Formula	Symmetry	System	Method	Remark	Result	experimental value
GaBP2	P3m1	(11-20) surface, 5.2 Å film	optB88-vdW	-	ionization potential 5.3 eV	-
Au3Ag3Sn2	Amm2	-	DFT-PBE	-	lattice constant a 4.876 Å; lattice constant b 6.147 Å; lattice constant c 10.43 Å	-
NbAlO₄	Pnc2, #30	(010) surface, film 11.5 angstroms in thickness	HSEsol	-	computed smallest direct gap 4.541 eV	-
NiPd₅	P3̄m1, #164	substitutional Au impurity at the Pd site (Au_Pd) (site 1 of 3), 1 out of 20	DFT-r2SCAN	-	density of states within about 0.4 eV of the Fermi level 0.981 states/eV per atom; spin polarisation near the Fermi level -40.31 %; largest spin moment on one atom 1.163 μB	-
AlSb	-	(110) surface, film 4.4 angstroms in thickness	DFT (LDA)	doubtful: it includes the strain energy of another functional's geometry	surface energy 0.6 J/m2	-
zinc-blende CdSe	-	substitutional Te impurity at the Se site (Te_Se), 1 out of 16	DFT-PBEsol	-	lattice constant a 6.115 Å; mean distance from the doped site to its 4 nearest neighbours 2.779 Å; change in volume per atom 1.214 %	-
Lu2IrAgBi2	R3m	Zn substituting for Ag, 1 in 4	DFT-PBEsol	-	lattice constant a 4.680 Å; lattice constant c 22.89 Å; mean distance from the doped site to its 8 nearest neighbours 2.911 Å; change in volume per atom -0.001 %	-
ordered In₀.₅Ga₀.₅P	P3m1, #156	neutral antisite P on the In sublattice (P_In), 36-atom supercell, referenced to the pure elements	r²SCAN+D4	-	formation energy 2.1 eV	-
ordered In₀.₂₅Al₀.₇₅N	P3m1, #156	neutral Al monovacancy (V_Al) (site 1 of 3), 32-atom host supercell	r²SCAN+D3(BJ)	doubtful: the moment doesn't fit the electron count, so bands are partly filled on this k-mesh	net spin moment of the cell 2.58 μB; largest spin moment on one atom 0.240 μB	-
Y₄P₃S	Pm3̄m, #221	-	DFT-PBE	-	bulk modulus 89 GPa	-
Al3N2P	P3m1	Cd substituting for Al (next to 1 N), 16.7% Cd	DFT (LDA)	-	density of states within about 0.4 eV of the Fermi level 0.167 states/eV per atom	-
orthorhombic NiGe	Pnma	(001) surface, 8.6 Å film	DFT-PBEsol	-	mean distance to the nearest neighbour 2.334 Å; distance between the film's outermost nuclei 7.495 Å; shortest distance between two atoms 2.323 Å	-
BiSbTe₃	P2/m, #10	isolated sheet, 3-layer slab	MACE-MPA-0 (machine-learned potential)	doubtful: it includes the strain energy of another functional's geometry	cleavage energy 0.0 J/m2	-
WSSe	Cm	-	PBE+D3(BJ)	-	lattice constant a 25.62 Å; lattice constant b 3.216 Å; lattice constant c 5.565 Å; density 8.749 g/cm³; mean distance to the nearest neighbour 2.449 Å; β of the conventional cell 102.4 °	-
BiSb5Te6	P3m1	Ge substituting for Sb (site 5 of 5), 6.67% Ge	DFT-HSE06	doubtful	net spin moment of the cell 0.500 μB; largest spin moment on one atom 0.065 μB	-
NiCoCaP₂	I4̄m2, #119	(100) surface, film 3.8 angstroms in thickness	DFT-PBEsol	-	density of states within about 0.2 eV of the Fermi level 0.713 states/eV per atom; largest spin moment on one atom 0.001 μB	-
C15 Ir₂Y	-	substitutional Ag impurity at the Ir site (Ag_Ir), 1 out of 16	DFT-r2SCAN	-	density of states within about 0.4 eV of the Fermi level 0.647 states/eV per atom	-
CuPt-ordered GaP₀.₅As₀.₅	-	neutral antisite Ga on the As sublattice (Ga_As), 28-atom host supercell	DFT-r2SCAN	-	mean outward shift of the defect site's first shell of neighbours -0.011 Å; largest shift of a host atom 0.074 Å	-
ordered W₀.₅Mo₀.₅S₂	R3m, #160	substitutional vanadium impurity at the Mo site, 1 out of 4	GFN1-xTB (tight binding)	-	computed widest gap near the Fermi level 0.423 eV; computed gap between filled and empty levels 0.000 eV	W0.5Mo0.5S2 (R3m): band gap = 2.2 eV (nanostructure, 1 layer, 295 K, scanning tunnelling spectroscopy)
AlScInYN₄	P2/m, #10	-	r²SCAN0	doubtful: it includes the strain energy of another functional's geometry	energy of mixing from Y2ScAlN4 and In2ScAlN4 in the P2/m structure -37.66 meV/atom	-
CuAl	P6̄m2, #187	(112̄0) surface, film 11.0 angstroms in thickness	DFT (LDA)	doubtful: it includes the strain energy of another functional's geometry	surface energy 1.2 J/m2	-
diamond-cubic Ge	Fd-3m	P substituting for Ge, 1 in 32	DFT-r2SCAN	-	density of states within about 0.4 eV of the Fermi level 0.191 states/eV per atom	-
Na2LiSbO4	P-6m2	-	DFT-PBE	doubtful: it includes the strain energy of another functional's geometry	formation energy -1.3 eV/atom	-
ordered GaTe₀.₇₅S₀.₂₅	P1, #1	substitutional Si impurity at the Ga site (Si_Ga) (site 4 of 4), 1 out of 16	rVV10	doubtful	substitution energy 1.3 eV	-
β-ZrSi	-	(010) surface, film 10.0 angstroms in thickness	DFT-PBEsol	-	density of states within about 0.2 eV of the Fermi level 0.797 states/eV per atom	-
Cd4STe2Se	Pmm2	-	PBEsol+D3	-	electron effective mass 0.05 m_e	-
MgSO₄	Cmcm, #63	-	DFT-r2SCAN	-	electron effective mass 0.51 m_e	-
TiSn2Se6	P-3m1	P substituting for Se (site 2 of 3), 4.17% P	PBE+D3(BJ)	doubtful	net spin moment of the cell 0.323 μB; largest spin moment on one atom 0.035 μB	-
CaHF	F4̄3m, #216	(110) surface, film 5.7 angstroms in thickness	DFT-PBEsol	-	surface energy 0.6 J/m2	-
PbSnSeS	-	sheet	DFT-r2SCAN	doubtful	electron affinity 2.5 eV	-
ZrTe2	P-3m1	neutral Zr vacancy, 27-atom cell	PBE+D3(BJ)	-	density of states within about 0.4 eV of the Fermi level 0.367 states/eV per atom	-
NiPdGe	P4/nmm, #129	(001) surface, film 6.2 angstroms in thickness	DFT-PBE	-	work function 4.2 eV	-